DFT results

GGA-PBE predicts that ordered Ca0.25Sr0.75 (space group Pm-3m) (remark: doubtful) has a density of states within about 0.2 eV of the Fermi energy of 1.267 states/eV per atom and an average electron speed at the Fermi level of 2.628 10⁵ m/s.
RPBE gives Zr3VN4 (space group Pm-3m) (+1% biaxial strain in the (001) plane, other dimensions held) a calculated bandgap of 0.00 eV.
HSE06 gives CsTlF3 (space group Fm-3m) a calculated bandgap of 3.33 eV.
GGA-PBE predicts that PtCo (space group Pm-3m) has a volume of 13.8 Å3/atom. In experiments on PtCo (P4/mmm), the volume is 13.34 Å³/atom (diffraction).
optB86b-vdW gives NbFeS2Se2 (space group P-6m2) an E_form of -0.75 eV per atom.
GGA-PBE gives potassium fluoride (space group Fm-3m) a calculated bandgap of 5.96 eV. Experiment gives KF (Fm-3m) a band gap of 10.7 eV (rocksalt).
GGA-PBEsol gives Sr2ZrRuO6 (space group C2/m) (-1.5% uniaxial strain along [100]) a unit cell dimension a of 9.623 Å, a unit-cell edge length b of 5.661 Å, a c of 5.679 Å, a density of 6.050 g cm⁻³, an average nearest-neighbour interatomic distance of 2.092 Å and a d_min(Ru–first shell) of 1.964 Å.
GGA-PBEsol predicts that Ta2LiNaO6 (space group R3) (uniaxial [1-100] strain of -1.5%) has an electron effective mass m* of 0.93 m0.
r²SCAN gives Ru6LuYC4 (space group P6/mmm) ((0001)-plane biaxial strain: +1.5%) a strain perpendicular to the (0001) plane of -0.877 %.
GGA-PBEsol gives Fe4SnGe7 (space group Amm2) an E_form of -0.13 eV per atom.
GGA-PBE gives a two-dimensional (2D) nanosheet of ordered In0.5Ga0.5Te an average nearest-neighbour interatomic distance of 2.725 Å, a height difference Δz between the highest and lowest atoms of 5.330 Å, a unit cell dimension a of 4.255 Å and an average distance from the Te site to its 3 nearest neighbors of 2.800 Å.
r²SCAN predicts that W2Ta (space group Fmmm) has a density of states within about 0.2 eV of the Fermi energy of 0.427 states/eV per atom and an average electron speed at the Fermi level of 7.793 10⁵ m/s.